First-principles data

Q: What does DFT (PBEsol) give for InOSr3 (space group Pm-3m) (+1% isotropic strain within the (001) plane)?
A: The ρ(300 K) is 89.7 μΩ-cm.

Task: estimate the r2SCAN meta-GGA result for In3Ir2Ta3 (space group P-62m).
Answer: ρ(300 K) 79.1 μΩ-cm

Task: estimate the r2SCAN meta-GGA result for VMo (space group Cmm2) (on the lattice of NbMo).
Answer: ρ(300 K) 21.7 μΩ-cm

Q: What does DFT (PBEsol) give for LaPt2Ga (space group R-3m)?
A: The ρ(300 K) is 18.2 μΩ-cm.

Task: estimate the r2SCAN meta-GGA result for Ru4RhPt (space group P-6m2).
Answer: ρ(300 K) 12.7 μΩ-cm

When unstrained AuCu3 (ordered L1_2, Pm-3m) is measured, the resistivity is 2.9 μΩ cm (298 K, phonon part only, residual resistivity subtracted).
Q: What does r2SCAN meta-GGA give for AuCu3 (space group P63/mmc) (on the lattice of PdCu3)?
A: The ρ(300 K) is 3.1 μΩ-cm.

Task: estimate the DFT (PBEsol) result for Ag4In2La (space group I4/mmm).
Answer: ρ(300 K) 21.8 μΩ-cm

Q: What does r2SCAN meta-GGA give for AuLaY4 (space group P4/mmm) (remark: doubtful)?
A: The ρ(300 K) is 111.6 μΩ-cm.

Q: What does DFT (PBEsol) give for Cu4MgTa (space group F-43m)?
A: The ρ(300 K) is 39.1 μΩ-cm.

Task: estimate the DFT (PBEsol) result for Ag3In (space group Pmm2) (remark: doubtful: the cells may differ in a second way, such as a distortion that only some of them made, so their differences needn't come from the stated change).
Answer: ρ(300 K) 5.3 μΩ-cm

Q: What does r2SCAN meta-GGA give for ScSiZn2 (space group P4/mmm)?
A: The ρ(300 K) is 9.8 μΩ-cm.

Task: estimate the DFT (PBEsol) result for W3NbGeSi7 (space group P4mm).
Answer: ρ(300 K) 19.9 μΩ-cm

Task: estimate the DFT (PBEsol) result for Au2Pt (space group Cmcm).
Answer: ρ(300 K) 3.8 μΩ-cm

Task: estimate the DFT (PBEsol) result for SbScSe (space group P4/nmm).
Answer: ρ(300 K) 14.6 μΩ-cm

Q: What does DFT (PBEsol) give for GeLa3Zn2 (space group Cmmm)?
A: The ρ(300 K) is 115.9 μΩ-cm.

Task: estimate the DFT (PBEsol) result for InNi3Sn2 (space group P6/mmm).
Answer: ρ(300 K) 8.3 μΩ-cm

Task: estimate the r2SCAN meta-GGA result for N6Nb5V (space group P-62m).
Answer: ρ(300 K) 23.5 μΩ-cm

Task: estimate the r2SCAN meta-GGA result for Cu4Ga2Zr3 (space group P-62m).
Answer: ρ(300 K) 48.7 μΩ-cm

Task: estimate the DFT (PBEsol) result for LaCoGa3 (space group I4mm).
Answer: ρ(300 K) 47.7 μΩ-cm

Task: estimate the r2SCAN meta-GGA result for CaHfPt2 (space group P4/mmm) (in the CaHfNi2 lattice).
Answer: ρ(300 K) 10.8 μΩ-cm

Task: estimate the r2SCAN meta-GGA result for RuPt (space group P4/nmm).
Answer: ρ(300 K) 9.3 μΩ-cm

Task: estimate the DFT (PBEsol) result for Ca2S3Y (space group P-3m1).
Answer: ρ(300 K) 30.7 μΩ-cm

When unstrained ScPd2Sn (Fm-3m) is measured, the resistivity is 86.38 μΩ cm (polycrystal, 300 K, ac van der Pauw four-probe).
Q: What does DFT (PBEsol) give for Heusler ScPd2Sn (space group Fm-3m) (+1% uniaxial strain along [001])?
A: The ρ(300 K) is 52.7 μΩ-cm.

Q: What does DFT (PBEsol) give for BaPtGaSn2 (space group I4mm)?
A: The ρ(300 K) is 23.6 μΩ-cm.

Task: estimate the r2SCAN meta-GGA result for AgAl (space group Pmmn).
Answer: ρ(300 K) 6.4 μΩ-cm

Q: What does DFT (PBEsol) give for B3V (space group C2/m)?
A: The ρ(300 K) is 13.6 μΩ-cm.

In the lab, unstrained RuO2 (rutile, P42/mnm) shows a resistivity of 35.2 μΩ cm (300 K).
Q: What does r2SCAN meta-GGA give for RuO2 (space group P42/mnm) (+3% biaxial strain in the (110) plane, other dimensions held)?
A: The ρ(300 K) is 35.1 μΩ-cm.

Q: What does r2SCAN meta-GGA give for TiPtAu2 (space group Cmcm)?
A: The ρ(300 K) is 47.7 μΩ-cm.

Task: estimate the r2SCAN meta-GGA result for BaCaMo2N2 (space group P-4m2).
Answer: ρ(300 K) 23.6 μΩ-cm

Task: estimate the r2SCAN meta-GGA result for IrRhSi2Zn4 (space group P-6m2).
Answer: ρ(300 K) 13.1 μΩ-cm

Task: estimate the r2SCAN meta-GGA result for Al3CoMg2 (space group P6_3/mmc).
Answer: ρ(300 K) 26.4 μΩ-cm

Task: estimate the r2SCAN meta-GGA result for HfMo3 (space group P4/mmm).
Answer: ρ(300 K) 6.9 μΩ-cm